NiAs-type chromium monotelluride ((0001) in-plane biaxial strain of -1%) was studied in SevenNet-0 (machine-learned potential), where its volume equals 23.1 Å³ per atom. When unstrained CrTe (P63/mmc) is measured, the volume is 21.31 Å³/atom (diffraction).
tetragonal rutile tin dioxide (uniaxial [001] strain of -0.8%) was studied in rigid-ion Morse (force field), where its volume equals 11.9 Å³ per atom. Experiment gives unstrained SnO2 (P42/mnm) a volume of 11.92 Å³/atom (diffraction).
Within PBEsol, hexagonal-diamond Ge in P63/mmc (at 1.5 GPa) is found to have a volume of 22.3 Å³ per atom. Experiment gives Ge (Fd-3m) at ambient pressure a volume of 22.64 Å³/atom (298 K, diffraction).
monoclinic Si9C in Cm was studied in PBEsol, where its volume equals 17.7 Å³ per atom.
Within rigid-ion Morse (force field), orthorhombic ordered Ge0.75Si0.25O2 in Cmmm ((001) in-plane biaxial strain of +1.5%) is found to have a volume of 9.3 Å³ per atom.
Within PBE, rock salt sodium fluoride is found to have a volume of 13.0 Å³ per atom. Measurements on NaF (Fm-3m) find a volume of 12.49 Å³/atom (341 K, diffraction).
orthorhombic SnGeSi2S8 in Imm2 was studied in PBE, where its volume equals 21.0 Å³ per atom.
galena (lead(II) sulfide) ((001) in-plane biaxial strain of +0.75%) was studied in optB86b-vdW, where its volume equals 26.7 Å³ per atom. As measured, unstrained PbS (Fm-3m) has a volume of 25.91 Å³/atom (150 K, diffraction).
Within PBEsol, orthorhombic Pd2Cu in Cmcm (at 8 GPa) is found to have a volume of 13.1 Å³ per atom.
Within PBEsol, rhombohedral In3GaPAs3 in R3m (uniaxial [11-20] strain of +1.5%) is found to have a volume of 26.3 Å³ per atom.
rhombohedral Cd7S4Se3 in R3m was studied in PET-OMAD-S+D3(BJ) (machine-learned potential), where its volume equals 25.4 Å³ per atom.
trigonal In3Al3B2N8 in P3m1 was studied in PBE, where its volume equals 11.4 Å³ per atom.
Within PBEsol, cubic SrTiO3 in Pm-3m is found to have a volume of 11.8 Å³ per atom. Experiment gives it a volume of 11.85 Å³/atom (diffraction).
Within PBEsol, trigonal ordered In0.5Al0.5As in P3m1 is found to have a volume of 25.5 Å³ per atom.
Within PBE, tetragonal ordered Mg0.5Cd0.5Te in P4/mmm is found to have a volume of 27.9 Å³ per atom.
Within MACE-MPA-0 (machine-learned potential), trigonal Ti2Si3C5 in P3m1 (uniaxial [1-100] strain of +1.6%) is found to have a volume of 11.7 Å³ per atom.